First-principles data

Compound; Symmetry; Case; Method; Result; observed
BaSrHgSi; F-43m; -; DFT-HSE06; calculated Eg (direct) 0.632 eV; -
Pb4Sn3S7; Imm2; -; HSE12; calculated Eg (direct) 0.364 eV; -
rutile germanium oxide; P42/mnm; under uniaxial strain of +0.5% in the [100] direction; DFT-r2SCAN; calculated Eg (direct) 2.405 eV; unstrained GeO2 (rutile, P42/mnm): band gap = 4.68 eV (10 K, optical absorption)
Cd2Zn3S4Te; R3m; at the lattice parameters of Mg2Zn3S4Te; DFT-HSE06; "calculated Eg (direct) 0.559 eV; median optical transition energy 6.431 eV"; -
Na2TaBiO6; R3; -; sX-LDA; calculated Eg (direct) 2.748 eV; -
zircon-type lutetium orthovanadate; -; under uniaxial strain of -0.5% in the [110] direction; DFT-HSE06; calculated Eg (direct) 4.444 eV; unstrained LuVO4 (I41/amd): band gap = 3.87 eV (luminescence excitation spectra)
Tl2MgCl2I2; I4/mmm; at 1.5 GPa; DFT-HSE06; "calculated Eg (direct) 3.841 eV; VRH shear modulus G 11.63 GPa; E_VRH 30.75 GPa; stiffness matrix element C11 52.43 GPa; stiffness matrix element C12 23.73 GPa; stiffness matrix element C13 15.00 GPa"; -
CdI2-type magnesium iodide; P-3m1; -; r2SCAN+rVV10; calculated Eg (direct) 4.439 eV; -